[DFT-HSE06] KLi6PO6 (R-3m): calculated direct gap E_g,dir = 5.897 eV
[revTPSS] LiInTe2 (P-3m1): volume per atom = 26.7 Å³/atom
[DFT-PBEsol] PdCuSi2 (P4/mmm) (remark: doubtful: the cell is unstable against strain in DFT): c11 = 188.1 GPa, c12 = 132.0 GPa, c13 = 135.8 GPa, c33 = 219.2 GPa, c44 = -32.63 GPa
[DFT-HSE06] Sn2Si3 (Imm2) (remark: doubtful): calculated VBM–CBM gap = 0.21 eV
[optB88-vdW] Sn4P5N3 (R3) (remark: doubtful: it includes the strain energy of another functional's geometry): formation enthalpy = 0.12 eV per atom
[DFT-r2SCAN] CaZn2PBr3 (Pm): formation enthalpy = -1.20 eV per atom
[SevenNet-l3i5 (machine-learned potential)] CuSc2O (R3m) (remark: doubtful: it relaxed to a cell whose proportions differ from the given one's by over 8%): Voigt–Reuss–Hill shear modulus = 49.76 GPa, modulus of elasticity (Hill average) = 136.6 GPa, c11 = 244.5 GPa, c12 = 153.6 GPa, c13 = 147.6 GPa, c33 = 225.1 GPa
[HSEsol] Ag2HgPbTe4 (I-42m): volume per atom = 33.4 Å³/atom
[PET-MAD-S 1.6 (machine-learned potential)] Mg2GaSn (I4/mmm): formation enthalpy = -0.11 eV per atom
[r2SCAN+SOC] AuSb2 (Pnnm): volume per atom = 26.4 Å³/atom; vs experimental value: AuSb2 (Fm-3m): volume = 24.57 Å³/atom (diffraction)
[DFT-PBEsol] Ba2TiSnO6 (Fm-3m), at 1.5 GPa: lowest ω_opt(Γ) (< 0 if imaginary) = 122.9 cm-1, κ_l,avg (300 K) = 7.584 W/m-K, average κ_L at 300 K (isotopically pure) = 7.656 W/m-K
[DFT-PBEsol] Pd7Cd (Fm-3m), -2.4% uniaxial strain along [110] (remark: without LO-TO splitting): highest-frequency Γ mode without LO–TO splitting = 240 cm-1